compound & space group & case & method & calculated band gap [eV] & experiment \\
\hline
SrMgTe2 & P-3m1, trigonal & - & HSE06 & 2.14 & - \\
Cs3Sb2Br9 & P-3m1, trigonal & start: r²SCAN & GW (G0W0@r2SCAN) & 3.15 & optical gap 2.5 eV (layered vacancy-ordered perovskite, powder, UV-vis reflectance) \\
LiTiSCl3 & P-3, trigonal & - & rev-vdW-DF2 & 0.32 & - \\
BiAl3Te3 & Cm & - & HSE06 & 1.49 & - \\
Na2Ba5Sr10Si32 & P1, triclinic & - & HSE06 & 1.19 & - \\
Sb2SeS2 & Pnma, orthorhombic & - & HSE06+D3 & 1.41 & Sb2SeS2 (alloy, Pnma): band gap 1.42 eV (film, optical transmission) \\
BaYCuO3 & Cmce, orthorhombic & - & r2SCAN+rVV10 & 2.92 & - \\
NaCuHfS3 & Cmcm, orthorhombic & - & r²SCAN & 0.93 & NaCuHfS3 (Pnma): band gap 1.5 eV (powder, diffuse reflectance) \\